Computed values

Formula  Space group  System  Method  Remark  V/N [A^3/atom]  lab value
WRu3CoSi5  P4mm  -  r2SCAN+rVV10  -  12  -
rhombohedral Pb$_{4}$SnS$_{5}$  R-3m  -  GGA-PBEsol  -  25  -
monoclinic ZnNbVO$_{6}$  Cm  uniaxially strained by +2% along [100]  HSE  -  12  -
cubic Ce$_{3}$Te$_{4}$  I-43d  -  GGA-PBEsol  -  29  -
Cu₂CdGeSeS₃  P1, No. 1  P1 order with 50% unlike pairs  r²SCAN  -  21  -
Ni2Mn  P-3m1  -  MACE-MPA-0 (machine-learned potential)  not the ground state  12  -
tetragonal Ba$_{2}$Pt$_{4}$In$_{3}$Ga  P-4m2  -  r²SCAN  -  24  -
Ti3NiS6  R-3  +3% uniaxial strain along [1-100]  GFN1-xTB (tight binding)  doubtful: it relaxed to a cell whose proportions differ from the given one's by over 8%  17  unstrained Ti3NiS6 (R-3): volume 16.95 Å³/atom (diffraction)
rhombohedral CoPd$_{2}$PtTe$_{6}$  R-3  -  HISS  -  23  -
rhombohedral Pb$_{4}$SnSe$_{2}$Te$_{3}$  R3m  pressure: 1 GPa  r²SCAN  -  31  -
monoclinic La$_{4}$PbAsTe$_{2}$  P2/m  -  MACE-MPA-0 (machine-learned potential)  -  34  -
Ba2CuP2  Cmc21  -  GGA-PBEsol  -  28  -
Ti5Ru3Ga2  P3m1  -  GGA-PBEsol  -  15  -
monoclinic Mg$_{4}$ZnSe$_{2}$Te$_{3}$  Cm  -  GGA-PBEsol  -  29  -
monoclinic Pb$_{2}$Ge$_{3}$HgTe$_{6}$  C2/m  -  PET-OMAD-S (machine-learned potential)  -  28  -
monoclinic HfTiTa$_{2}$Si$_{8}$  P2  -  r²SCAN  -  15  -
trigonal Mo$_{3}$Co$_{2}$NiSi$_{3}$  P3m1  uniaxially strained by +2% along [1-100]  HSE  -  14  -
cubic Ti$_{3}$SiO  Pm-3m  -  GGA-PBEsol  -  13  -
Ti2Pt2S3Se5  Pm  -  LDA  -  19  -
cubic Ca$_{3}$ZnO  Pm-3m  (110)-plane biaxial strain: +2%  LDA  -  21  -
rhombohedral BSe  R-3m  pressure: 1 GPa  r2SCAN+D3(BJ)  -  16  -
monoclinic C$_{7}$H$_{6}$Cl$_{4}$N$_{2}$O$_{2}$  Cc  pressure: 8 GPa  PET-OMat-S+D3(BJ) (machine-learned potential)  -  10  C7H6Cl4N2O2 (Cc) at ambient pressure: volume 13.28 Å³/atom (295 K, diffraction)
hexagonal TiVIr$_{6}$  P-6m2  pressure: 20 GPa  GGA-PBEsol  -  13  -
monoclinic Mg$_{4}$Ag$_{2}$Au$_{4}$InGa  P2/m  -  r²SCAN  -  18  -
Ru2NiGeSi2  P4/mmm  -  SevenNet-l3i5 (machine-learned potential)  -  13  -
PdTi  Pm-3m  at 16 GPa  EAM (force field)  -  15  PdTi (Pm-3m) at ambient pressure: volume 16.08 Å³/atom (diffraction)
Ti3VN4  Cmmm  -1.5% biaxial strain in the (001) plane  r²SCAN  -  9  -
tetragonal Sc$_{2}$RuNi  P4/mmm  -  HSE  -  16  -
TaNb2Ni2Al7  Cm  -1.5% uniaxial strain along [010]  r²SCAN  -  15  -
orthorhombic Mo$_{2}$Co$_{3}$Si$_{4}$  Imm2  (001)-plane biaxial strain: +2.4%  r²SCAN  -  14  -
monoclinic Ca$_{2}$CdO$_{3}$  C2/c  -  SevenNet-l3i5 (machine-learned potential)  -  14  -
tetragonal SrZrN$_{2}$  I-42d  pressure: 3 GPa  r²SCAN  -  17  -